Simulation summary

GeSiO₄ (I4₁md) by PET-OMat-S+D3(BJ) (machine-learned potential) => V/N 9 A^3/atom
hexagonal diamond Si (P6₃/mmc), -0.5% uniaxial strain along [0001] by WC => V/N 20 A^3/atom; vs observed: unstrained Si (Fd-3m): volume = 20.02 Å³/atom (diffraction)
CsNa₂CeCl₆ (R3) by PBE0 => V/N 32 A^3/atom
ZrTiPdPtSi2 (I212121) by HSE06 => V/N 18 A^3/atom
TiRh₂Li (P4/mmm) by MS-PBEl => V/N 13 A^3/atom
Lu₃GeS₂ (P-3m1) by HSE06 => V/N 21 A^3/atom
MgCd₄Hg₃Se₈ (P3m1) by GGA-PBEsol => V/N 28 A^3/atom
pyrochlore In₂Si₂O₇ by MACE-MPA-0 (machine-learned potential) => V/N 10 A^3/atom; vs observed: In2Si2O7 (C2/m): volume = 11.89 Å³/atom (300 K, diffraction)
Ti₂ZrVGe₂ (P-4m2) by LDA => V/N 16 A^3/atom
NiP₂O₆ (C2/m) by GGA-PBEsol (remark: doubtful) => V/N 12 A^3/atom
WVSi₄ (P4/nmm) by HSE06 => V/N 13 A^3/atom
HfCuSi₂ (P4/nmm) by GGA-PBEsol => V/N 15 A^3/atom
InGeTe (R-3m) by r2SCAN+rVV10 => V/N 31 A^3/atom
Ga₅AlP₄Sb₂ (Pmm2), -1.5% biaxial strain in the (001) plane by GGA-PBEsol => V/N 22 A^3/atom
KTl₂TaSe₄ (I-42m) by LDA => V/N 29 A^3/atom
In₃AlPN₃ (P3m1) by PET-MAD-S 1.6 (machine-learned potential) => V/N 17 A^3/atom
NiPt₂Au₉ (C2/m), +1.5% biaxial strain in the (001) plane by GGA-PBEsol => V/N 16 A^3/atom
Ge2Nb2O7 (C2/m) by r²SCAN => V/N 13 A^3/atom
MgCd₂ZnSe₄ (R3m) by MACE-MPA-0 (machine-learned potential) => V/N 28 A^3/atom
Cs3RbAu2P2 (Pm) by SevenNet-l3i5 (machine-learned potential) => V/N 36 A^3/atom
MgScTi (P4/nmm) by r²SCAN => V/N 21 A^3/atom
AsCl2Br (P1), at 6 GPa by PET-OMat-S+D3(BJ) (machine-learned potential) => V/N 23 A^3/atom
Mg₇ZnGe₄ (P-43m) by r²SCAN => V/N 21 A^3/atom
Nb₄Se₃S₅ (Cm) by rVV10 => V/N 21 A^3/atom
BaSrAu₂Si₄P₆ (Pm) by optB88-vdW => V/N 23 A^3/atom
TiTa₄ (R-3m), -1.2% biaxial strain in the (0001) plane by LDA => V/N 17 A^3/atom
Ag₂ZnGeS₂Te₂ (Fmm2) by BEEF-vdW => V/N 27 A^3/atom
Sc₆BCSn₂ (Fm-3m) by LDA => V/N 18 A^3/atom
BaCuSn₂Ge (I4mm) by HSE06 => V/N 25 A^3/atom
Ti3Cu (P4/mmm) by r²SCAN => V/N 16 A^3/atom; vs observed: volume = 15.53 Å³/atom (diffraction)
AgCu₂PS₄ (Pmn2₁), +0.8% uniaxial strain along [010] by GGA-PBEsol => V/N 18 A^3/atom
BaSrPb (F-43m) by LC-ωPBE => V/N 46 A^3/atom